Simulation summary

Crystal & Symmetry & System & Functional & Remark & Result & measured \\
\hline
Li5 O6 Re1 & C2/m, #12 & nickel replacing lithium (site 1 of 3), substitution level 1/20 & HSE12s & - & theoretical widest band gap in the vicinity of the Fermi level 2.305 eV; theoretical HOMO-LUMO gap 0.153 eV; net μ$_{spin}$ per cell 1 μ_B; highest spin moment of any atom 1.769 μ_B & - \\
Al6 As1 Sb5 & Pmm2, #25 & neutral arsenic-on-aluminum antisite (site 4 of 4), 48-atom host supercell & DFT-HSE06 & - & theoretical widest band gap in the vicinity of the Fermi level 1.235 eV; theoretical HOMO-LUMO gap 1.235 eV & - \\
In2 S7 Sn3 & P2$_1$/m, #11 & - & r²SCAN+SOC & - & theoretical widest band gap in the vicinity of the Fermi level 0.757 eV; theoretical HOMO-LUMO gap 0.757 eV & - \\
F2 O9 Pb2 Ti4 & C2/m, #12 & neutral vacancy on the oxygen sublattice (site 4 of 5), 34-atom host supercell & DFT-HSE06 & - & theoretical widest band gap in the vicinity of the Fermi level 2.386 eV; theoretical HOMO-LUMO gap 1.035 eV & undoped F2 O9 Pb2 Ti4 (C2/m): band gap = 3.0 eV (powder, UV-visible diffuse reflectance) \\
Mo1 S3 Se5 W3 & P3m1, #156 & neutral vacancy on the selenium sublattice (site 5 of 5), 36-atom host supercell & HSE06@PBE & - & theoretical widest band gap in the vicinity of the Fermi level 0.838 eV; theoretical HOMO-LUMO gap 0.838 eV & - \\
As2 Cu1 Mg2 O8 & P-1, #2 & neutral vacancy on the magnesium sublattice, 26-atom host supercell & r²SCAN+rVV10 & - & theoretical widest band gap in the vicinity of the Fermi level 2.825 eV; theoretical HOMO-LUMO gap 0.797 eV & - \\
As1 F1 O1 & Pna2$_1$, #33 & neutral vacancy on the oxygen sublattice, 24-atom host supercell & GW (G0W0@r²SCAN) & - & theoretical widest band gap in the vicinity of the Fermi level 5.194 eV; theoretical HOMO-LUMO gap 5.194 eV & - \\
At1 Br3 Tl4 & Cmmm, #65 & lead replacing thallium (next to 2 At and 4 Br), substitution level 1/16 & DFT-HSE06 & - & theoretical widest band gap in the vicinity of the Fermi level 2.292 eV; theoretical HOMO-LUMO gap 0.000 eV & - \\
Al1 In2 N6 Sc3 & P-3m1, #164 & carbon replacing nitrogen (site 3 of 3), substitution level 1/18 & DFT-r2SCAN & - & theoretical widest band gap in the vicinity of the Fermi level 1.591 eV; theoretical HOMO-LUMO gap 0.000 eV & - \\
Cu2SnCl6 & R3 & Ag substituting for Cu (site 2 of 2), 1 in 8 & DD-r²SCANH & doubtful & theoretical widest band gap in the vicinity of the Fermi level 2.878 eV & - \\
Hf1 O10 Ti1 V4 & Amm2, #38 & nitrogen replacing oxygen (next to 1 Hf and 2 V), substitution level 1/30 & PBE0-1/3 & - & theoretical widest band gap in the vicinity of the Fermi level 4.222 eV; theoretical HOMO-LUMO gap 4.222 eV; net μ$_{spin}$ per cell 23 μ_B; highest spin moment of any atom 1.655 μ_B & - \\
1T-tin disulfide & - & - & M05-2X & - & theoretical widest band gap in the vicinity of the Fermi level 4.539 eV; theoretical HOMO-LUMO gap 4.539 eV & band gap = 2.2 eV (CdI2 type, berndtite) \\
F6 Ni1 Sn2 & - & platinum replacing nickel in a sheet, substitution level 1/4 & r²SCAN+rVV10 & - & theoretical widest band gap in the vicinity of the Fermi level 2.270 eV; theoretical HOMO-LUMO gap 2.270 eV & - \\
NaLiPo & P4/nmm & Cd substituting for Li, 1 in 8 & DFT-HSE06 & - & theoretical widest band gap in the vicinity of the Fermi level 1.070 eV; theoretical HOMO-LUMO gap 0.000 eV & - \\
Be1 Cd1 Ge2 P4 & I-4, #82 & tin replacing germanium (site 1 of 2), substitution level 1/10 & N12-SX & - & theoretical widest band gap in the vicinity of the Fermi level 1.928 eV; theoretical HOMO-LUMO gap 1.928 eV & - \\
monoclinic lanthanum tantalate & - & lead replacing tantalum, 12.5% Pb substitution & DFT-HSE06 & - & theoretical widest band gap in the vicinity of the Fermi level 2.412 eV; theoretical HOMO-LUMO gap 1.919 eV; net μ$_{spin}$ per cell 1 μ_B; highest spin moment of any atom 0.487 μ_B & - \\